Within GGA-PBEsol, Cd2ZnSeTe2 (Cm) is found to have a wavenumber of the lowest-lying optical phonon at the Brillouin zone centre (negative if imaginary) of 38.61 cm-1.

In the lab, unstrained SiC (3C, F-43m) shows a band gap of 2.3 eV (indirect). Within LAK, 3C-silicon carbide (F-43m) (biaxially strained by +4.5% in the (111) plane) is found to have a calculated band gap of 1.98 eV.

Within HSE, In2GaAlSb3P (Cm) is found to have a calculated band gap of 0.50 eV.

LuAt3 (Cmcm) was studied in r²SCAN+D3(BJ)-ATM, where its calculated direct gap E_g,dir equals 2.261 eV.

Hf2VS2Se4 (P3m1) was studied in r²SCAN+D3(BJ), where its volume per atom equals 22.7 Å³ per atom.

TiRh2 (Cmmm) (biaxially strained by +1% in the (001) plane) was studied in r²SCAN, where its volume per atom equals 14.4 Å³ per atom.

Within r²SCAN, CdMg2S2Se (R3m) (under 4 GPa) is found to have a calculated direct gap E_g,dir of 2.306 eV.

Measurements on unstrained PtGa2 (Fm-3m) find a volume of 17.21 Å³/atom (diffraction). Within HSE, fluorite-type PtGa2 (Fm-3m) (+1% uniaxial strain along [001]) is found to have a volume per atom of 17.5 Å³ per atom.

Experimentally, unstrained RuSi (P213) has a band gap of 0.26 eV (electrical transport). Within HISS, CsCl-type ruthenium monosilicide ([110], [001] shear strain component = +2.25%) is found to have a calculated band gap of 0.00 eV.

TiZnAl (P-6m2) (on the lattice of TiZnGa) was studied in GGA-PBEsol, where its ρλ perpendicular to the c-axis equals 37.24 10⁻¹⁶ Ω m² and its product of resistivity and electron mean free path along the c direction equals 8.617 10⁻¹⁶ Ω m².

Within optB88-vdW, WTaCu2 (P-6m2) (on the lattice of TiTaCu2) is found to have a DOS within ~0.2 eV of E_F of 0.725 states/eV per atom and a mean magnitude of the group velocity on the Fermi surface of 4.406 10⁵ m/s.

CoSnCl6 (R-3) was studied in GGA-PBEsol, where its G_H equals 21.77 GPa, its Hill Young's modulus E_H equals 52.73 GPa, its C11 equals 50.00 GPa, its C12 equals 9.41 GPa, its C13 equals 23.38 GPa and its C33 equals 74.36 GPa.

Measurements on TaPt2 (Cmcm) find a volume of 15.90 Å³/atom (diffraction). Within r²SCAN, TaPt2 (I4/mmm) is found to have a volume per atom of 16.2 Å³ per atom.

Within r²SCAN, ZrAuCu2 (Pmm2) is found to have a DOS within ~0.2 eV of E_F of 0.494 states/eV per atom, a mean magnitude of the group velocity on the Fermi surface of 5.220 10⁵ m/s, a free-carrier plasma energy averaged over all directions of 5.176 eV and an orientation-averaged ρλ product of 10.98 10⁻¹⁶ Ω m².

Within HSE03, TiNbSiGe (Pmm2) (remark: doubtful; without LO-TO splitting) is found to have a highest Γ-point phonon frequency of 385 cm-1.

In2Ga2Te3Se3 (Cm) was studied in PBEsol+D3(BJ) (remark: doubtful: the gap is so narrow that the bands may be inverted), where its hole effective mass (harmonic mean over directions) equals 0.430 m₀.

bismuth oxyselenide (Bi2O2Se) (I4/mmm) (biaxially strained by +1.5% in the (110) plane) was studied in HSE, where its calculated band gap equals 1.09 eV.

Within HSE03, Al5InAs6 (P-31m) is found to have a DOS within ~0.4 eV of E_F of 0.266 states/eV per atom.

When unstrained IrO2 (rutile, P42/mnm) is measured, the band gap is 0 eV (metallic, no gap). Within HSE, IrO2 (P42/mnm) (-1% uniaxial strain along [110]) is found to have a calculated band gap of 0.00 eV.

Within GGA-PBEsol, Y2Ag2SeS3 (Cm) is found to have a formation enthalpy of -1.33 eV per atom.

full-Heusler Ba2AuSb (biaxially strained by +1.5% in the (001) plane) was studied in PBEsol on HSE06 bands + spin-orbit coupling, where its directionally averaged electron mobility at 300 K equals 313.8 cm2/V·s, its average electron mobility in the strained plane at 300 K equals 388.0 cm2/V·s, its out-of-plane component of the electron mobility μ_n under in-plane strain (300 K) equals 165.4 cm2/V·s, its p-type carrier mobility at 300 K (orientational average) equals 113.0 cm2/V·s, its mean in-plane hole mobility at 300 K (plane of strain) equals 99.99 cm2/V·s and its component of the hole mobility tensor normal to the strained plane at 300 K equals 138.8 cm2/V·s.

RbCaSbI6 (P312) was studied in PET-OMAD-S (machine-learned potential), where its volume per atom equals 46.4 Å³ per atom.

ordered Ga0.6Al0.4Sb (I-4m2) was studied in GGA-PBEsol (remark: without LO-TO splitting), where its highest Γ-point phonon frequency equals 332 cm-1.

Within HSE03, LuTeCl (P4/nmm) is found to have a calculated band gap of 1.07 eV.

Within r²SCAN-L, Ag3SF2 (C2/m) is found to have a volume per atom of 16.1 Å³ per atom.

Ca4Mg2Sb3As (Cm) (constrained to the Sr4Mg2Sb3As lattice) was studied in GGA-PBEsol (remark: without LO-TO splitting), where its highest Γ-point phonon frequency equals 240 cm-1.

Within PET-OMat-S (machine-learned potential), CoAgGaSe2S (P1) (remark: not the ground state) is found to have a volume per atom of 23.0 Å³ per atom.

Within HSE, Y2ZrN3 (P-3m1) (at 16 GPa) is found to have a volume per atom of 12.6 Å³ per atom.

Within GGA-PBEsol, Hf3TiCN3 (Pm-3m) (remark: without LO-TO splitting) is found to have a highest Γ-point phonon frequency of 617 cm-1.

Within TASK, AlB3Sb3As (Pm) is found to have a DOS within ~0.4 eV of E_F of 0.047 states/eV per atom.

Within optB86b-vdW+U, MgZnSi2O6 (I222) is found to have a conduction-band effective mass of 0.49 m₀.

WMo2Cr (Imm2) was studied in r²SCAN+rVV10, where its volume per atom equals 14.6 Å³ per atom.